First-principles data

formula; space group; case; functional; remark; calculated band gap [eV]; experiment
KLiZnTe2; C2/m; (110) surface, 8.3 Å film; N12-SX; -; 2.86; -
Al2SiSe (110); No. 122; 4.0 Å thick film; hybrid DFT (HSE06); -; 1.91; -
Ta4Cr; No. 87; -; DFT (PBEsol); -; 0.00; -
NbV2Ga2; -; (001)-oriented film, ~10 Å thick ({110} of the parent tetragonal lattice); hybrid DFT (HSE06); -; 0.00; -
LaCoO3; No. 62; -; hybrid DFT (HSE06); -; 2.67; LaCoO3 (rhombohedral distorted perovskite, R-3c): band gap = 0.6 eV
Zr2RuZn (110); No. 123; 11.5 Å thick film; r2SCAN+D3(BJ)-ATM; -; 0.00; -
Cs2Zn2STe2; No. 12; -; DFT (r2SCAN); -; 1.83; -
Mg3LaY2Ir3; Amm2; (010) surface, 6.3 Å film; HSE12; -; 0.00; -
In3Ga2Sn2 (110); No. 12; 9.1 Å thick film; hybrid DFT (HSE06); -; 0.00; -
AgBSe2; No. 2; -; PBEsol+D3(BJ); -; 0.97; -
TiCuGeSi (101); No. 129; 10.0 Å thick film; hybrid DFT (HSE06); -; 0.00; -
Sr5MgIn4; P4/mmm; (110) surface, 5.7 Å film; SCAN+rVV10; -; 0.00; -
Ni2AlGe3; C2221; -; HSEsol+SOC; -; 0.00; -
Hf3Ru2Pd; P4/mmm; (101) surface, 12.1 Å film; DFT (r2SCAN); -; 0.00; -
InSbSe3; No. 156; 2D sheet, 2-layer slab; HSE06+D3; -; 0.80; bulk InSbSe3 (α, orthorhombic): band gap = 1.1 eV
LiCd2GaTe4; No. 121; -; DFT (PBEsol); -; 1.28; -
YNiZn3; No. 11; -; DFT (r2SCAN); -; 0.00; -
Cu3Pt2Ag4; No. 42; -; DFT (r2SCAN); -; 0.00; -
Cu2Ge3O8; C2/m; (110) surface, 9.7 Å film; HLE16; not the ground state; 0.29; -
Y3Pt2Si3 (010); No. 63; 10.3 Å thick film; hybrid DFT (HSE06); -; 0.00; -
Sr2RuH6 (110); No. 225; 5.3 Å thick film; hybrid DFT (HSE06); -; 3.16; -
ZnO (010); No. 61; 9.6 Å thick film; HSEsol; -; 2.84; bulk ZnO (P63mc): band gap = 3.2 eV (300 K)
BiAlB2O6; No. 5; -; GW (G0W0 from PBEsol); -; 6.26; -
La2GaN3; No. 15; -; hybrid DFT (HSE06); -; 2.64; -